Calculated properties

Compound & Space group & System & Functional & Result & measured \\
\hline
titanium vanadium carbide TiV2C3 & Immm, #71 & - & r2SCAN & magnetization M 0.00 Bohr magnetons per atom & - \\
paramelaconite (Cu4O3) & - & - & PBEsol & volumetric mass density 6.12 g/cm^3; formation energy ΔE_cp relative to the most competing phases 24 meV per atom; electronic DOS g(E_F) 0.17 per eV per atom & density = 6.04 g/cm³ (paramelaconite, tetragonal) \\
aluminum iridium oxide AlIr2O6 & P321, #150 & - & r2SCAN & volumetric mass density 9.50 g/cm^3; formation energy ΔE_cp relative to the most competing phases 55 meV per atom; cohesive energy E_c 5.37 eV per atom; electronic DOS g(E_F) 0.59 per eV per atom & - \\
ZrSiO4 & I41/amd, #141 & - & r2SCAN, harmonic & r2SCAN frequency of the lowest optical mode at Γ (negative values denote imaginary frequencies) 138 1/cm; highest q = 0 phonon frequency from the analytic part of the r2SCAN dynamical matrix 1011 1/cm; ω_min at cell-doubling q-points (r2SCAN, negative if imaginary) 101 1/cm; wavenumber of the largest imaginary mode at the r²SCAN level (written as negative, 0 if absent) 0 1/cm; upper limit of the r2SCAN phonon spectrum 1107 1/cm; average phonon frequency ⟨ω⟩ calculated with r2SCAN 477 1/cm & highest zone-centre phonon = 1008 cm⁻¹ (zircon, tetragonal, Raman spectroscopy) \\
tantalum cobalt boride TaCo2B2 & C2/m, #12 & (311) surface & r2SCAN & vacuum work function 4.47 eV & - \\
Ru3Si & P4/mmm & (001) surface & r2SCAN & vacuum work function 4.66 eV & - \\
Na3AuO2 & P42/mnm & - & the RPA on the volume (on PBEsol's orbitals) & V_0 (RPA) 17.98 Å^3/atom & volume = 17.97 Å³/atom (diffraction) \\
silver hafnium telluride Ag4HfTe4 & Pbam, #55 & - & r2SCAN & E_f -0.32 eV per atom & - \\
CaTeO3 & P21, #4 & - & r2SCAN & magnetization M 0.00 Bohr magnetons per atom & - \\
magnesium zinc selenide MgZn2Se3 & Cmc21, #36 & - & HSE06 & calculated minimum direct band gap 2.82 eV; calculated band gap in the presence of spin-orbit coupling 2.69 eV; volumetric mass density 4.48 g/cm^3; formation energy ΔE_cp relative to the most competing phases 9 meV per atom & - \\
calcium chromium fluoride CaCrF6 & R-3, #148 & - & HSE06 & E_f -3.20 eV per atom & - \\
vanadium cobalt boride VCo2B4 & Immm, #71 & - & r2SCAN+rVV10 & V/N 7.6 Å^3/atom & - \\